How well do first-principles methods describe paraelectric KH2PO4?

Volume
- calculated, DFT-r2SCAN: 11.86 Å³/atom
- lab: 12.02 Å³/atom (diffraction)

Density
- calculated, DFT-r2SCAN: 2.38 g/cm³
- lab: 2.34 g/cm³ (single crystal, 293 K)

Band gap
- calculated, DFT-HSE06: 7.59 eV
- calculated, DD-r2SCANH: 10.34 eV
- calculated, DFT-r2SCAN: 6.45 eV
- lab: 6.95 eV (298 K)

Formation energy
- calculated, DFT-r2SCAN: -1.954 eV/atom
- lab: -1568.3 kJ/mol, or -2.0318 eV/atom (formation enthalpy, 298 K)
- lab: -373.36 kcal/mol, or -2.0238 eV/atom (formation enthalpy, 298 K)

Electronic dielectric constant
- calculated, r2SCAN shifted to the HSE06 gap: 2.32
- calculated, DFT-r2SCAN: 2.29
- lab: 2.16 (single crystal, at 500 nm, along c, square of index near 500 nm, not long-wavelength limit)
- lab: 2.28 (single crystal, at 500 nm, in the basal plane, square of index near 500 nm, not long-wavelength limit)